Simulation summary

- monoclinic ferric arsenate (P2$_1$/c): r2SCAN meta-GGA largest atomic moment 3.79 μB, magnetisation 0.00 T, lead of parallel spins over the best other order -50 meV per magnetic atom; vs expt.: ordered moment 4.01 μB (for Fe, 4.2 K, time-of-flight neutron powder diffraction)
- IrVO$_5$ (C2/c): r²SCAN+U largest atomic moment 0.29 μB, magnetisation 0.00 T, size of the spin polarisation at Fermi level 0.00 %, lead of parallel spins over the best other order -4 meV per magnetic atom
- YMoO$_3$ (Pnma): r²SCAN+U+rVV10 largest atomic moment 1.66 μB, magnetisation 0.00 T, lead of parallel spins over the best other order -64 meV per magnetic atom
- MgMoF$_6$ (R$\bar{3}$): r²SCAN+U (remark: the magnetic order is undecided) largest atomic moment 1.13 μB, magnetisation 0.22 T, lead of parallel spins over the best other order 0.0 meV per magnetic atom